Computed values

BaTiO3 (space group Amm2), +1.5% uniaxial strain along [001] / PET-OMat-S+D3(BJ) (machine-learned potential) / V/N 13.3 Å^3/atom; vs measured: unstrained BaTiO3 (Amm2): volume 12.87 Å³/atom (diffraction)
MgBa2Cl4I2 (space group No. 139) / MACE-MPA-0 (machine-learned potential) / lowest zone-center optical phonon frequency (negative if imaginary) -52.07 cm^-1
Ti5Ge3 (space group No. 193), +2% equibiaxial strain in (0001) / DFT (PBEsol) / V/N 16.2 Å^3/atom; vs measured: unstrained Ti5Ge3 (P63/mcm): volume 16.06 Å³/atom (diffraction)
MoTe2, 2D form / rSCAN / theoretical band gap 1.13 eV
GeSiO4 (space group No. 216) / DFT-LDA (remark: doubtful) / mh* (harmonic average over directions) 1.538 m_e
TiHfCaSrO6 (space group No. 216) / DFT (PBEsol) / CBM effective mass 0.59 m_e
Bi2Sn4Cu5Au (space group No. 8), -2.25% equibiaxial strain in (001) / PET-OMAD-S (machine-learned potential) / E_strain 8.375 meV per atom / mean biaxial stress (tension positive) -3.036 GPa
AlGaIn2N4 (space group No. 82) / DFT (PBEsol) / V/N 13.0 Å^3/atom
PtSnS4, 2D form / DFT (PBE) / lattice constant a 3.638 Å / unit-cell parameter b 6.284 Å / mean nearest-neighbour distance 2.440 Å / thickness between the outermost atoms 2.811 Å / shortest S nearest-neighbour distance 2.410 Å / largest S–ligand distance in the first coordination shell 2.586 Å
γ-Nb5Si3, -3% equibiaxial strain in (11-20) / DFT (PBEsol) / E_strain 34.41 meV per atom / mean biaxial stress (tension positive) -11.47 GPa
In4Sb3P (space group No. 215) / HSE06 hybrid DFT / theoretical band gap 0.00 eV
Sb2Pb2O7 (space group Fd-3m), +1% uniaxial strain along [110] / DFT (PBE) / mass per unit volume 7.944 g/cm^3 / mean nearest-neighbour distance 2.132 Å / shortest Pb nearest-neighbour distance 2.285 Å / largest Pb–ligand distance in the first coordination shell 2.429 Å / strain averaged over the two transverse directions -0.204 %
AgMo (space group No. 166) / MACE-MPA-0 (machine-learned potential) / Voigt–Reuss–Hill shear modulus 25.15 GPa / Young's modulus (Voigt–Reuss–Hill average) 71.45 GPa / energy per atom referenced to the Cmmm structure 42.24 meV per atom / polycrystalline Poisson's ratio ν (Hill average) 0.420 / longitudinal sound velocity vl (polycrystalline) 4.219 km/s / transverse acoustic velocity vT in polycrystalline form 1.564 km/s
GeSi2 (space group No. 156) / PET-OMAD-S (machine-learned potential) (remark: without LO-TO splitting) / highest phonon wavenumber at q = 0 (without LO–TO splitting) 480 cm^-1
AlFeBi2O6 (space group No. 123), under an applied pressure of 3 GPa / DFT (PBE) / electronic density of states near the Fermi level (within about 0.2 eV) 0.314 states/eV per atom / degree of spin polarisation around EF -57.72 %
PtNi (space group No. 3), -0.8% [001] uniaxial strain / MEAM (force field) / V/N 13.1 Å^3/atom
AlPO4 (space group No. 82), +1% equibiaxial strain in (001) / r2SCAN meta-GGA / lowest zone-center optical phonon frequency (negative if imaginary) 120.2 cm^-1 / average high-frequency dielectric constant 2.077 / orientationally averaged refractive index in the long-wavelength limit 1.441 / signed birefringence (nε − nω) 0.001; vs measured: unstrained AlPO4 (P3221): electronic permittivity 2.32 (in the basal plane, optical value quoted from Weber's handbook); unstrained AlPO4 (berlinite, P3121): refractive index 1.524 (mean of ordinary and extraordinary indices, wavelength not clearly stated)
Zn2SrGe2 (space group No. 139), +2% equibiaxial strain in (001) / SevenNet-0 (machine-learned potential) / E_strain 2.451 meV per atom / mean biaxial stress (tension positive) 0.909 GPa
Sc3In2N5 (space group R-3m) / DFT (PBEsol) / V/N 11.7 Å^3/atom
Te (space group No. 221) / DFT (PBEsol) / lattice constant a 3.151 Å / mass per unit volume 6.771 g/cm^3 / mean nearest-neighbour distance 3.151 Å / shortest Te nearest-neighbour distance 3.151 Å / largest Te–ligand distance in the first coordination shell 3.151 Å; vs measured: Te (rhombic (as listed), metallic): density 6.25 g/cm³
W2CSi (space group No. 166) / DFT (PBE) / E_f 0.09 eV atom⁻¹
anatase TiO2 / DFT (PBE) / theoretical lowest direct bandgap 2.369 eV; vs measured: smallest direct gap 3.5 eV (anatase)
BaSrZr2O6 (space group Amm2) / DFT (PBE) / theoretical lowest direct bandgap 3.536 eV
B2 MoW, P4/mmm before relaxation / EAM (force field) / Voigt–Reuss–Hill shear modulus 137.4 GPa / Young's modulus (Voigt–Reuss–Hill average) 356.9 GPa / elastic tensor component C11 488.1 GPa / elastic tensor component C12 199.1 GPa / elastic tensor component C44 132.9 GPa / relative energy E_rel vs. the CsCl-type polymorph 0.00 meV per atom